{"compound": "MoSiC₂", "space_group": "P3m1", "method": "DFT (PBEsol)", "V/N [Å^3/atom]": 11.5}
{"compound": "ordered CdS₀.₆Se₀.₂Te₀.₂", "space_group": "R3m", "method": "r2SCAN meta-GGA", "V/N [Å^3/atom]": 27.9}
{"compound": "Pd₂Au₃CuSbSi₃", "space_group": "Pm", "method": "DFT (PBEsol)", "V/N [Å^3/atom]": 16.6}
{"compound": "HgSbS₃", "space_group": "P1̄", "method": "DFT-LDA", "V/N [Å^3/atom]": 23.8}
{"compound": "α-quartz GeO₂", "method": "rigid-ion Morse (force field)", "V/N [Å^3/atom]": 16.6, "experimental value": "volume = 13.53 Å³/atom (diffraction)"}
{"compound": "ordered Ga₀.₂Al₀.₈As₀.₆Sb₀.₄", "space_group": "R3m", "method": "MACE-MPA-0 (machine-learned potential)", "V/N [Å^3/atom]": 25.9}
{"compound": "Hf₄ZrTi₂IrSi₈", "space_group": "Pm", "method": "DFT (PBEsol)", "V/N [Å^3/atom]": 15.8}
{"compound": "Y₆Fe₃Cu", "space_group": "P3̄", "method": "MACE-MPA-0 (machine-learned potential)", "V/N [Å^3/atom]": 23.1}
{"compound": "Co5Ni", "space_group": "P2/m", "method": "DFT (PBEsol)", "V/N [Å^3/atom]": 10.4}
{"compound": "CoNiGeSi", "space_group": "Pmc2₁", "method": "DFT (PBEsol)", "V/N [Å^3/atom]": 12.3}
{"compound": "AlGa₂N₃", "space_group": "Cmc2₁", "method": "PBE+D3(BJ)", "V/N [Å^3/atom]": 11.4}
{"compound": "ordered Sn₀.₆₂₅Si₀.₃₇₅", "space_group": "P4̄3m", "method": "BLYP", "V/N [Å^3/atom]": 32.2}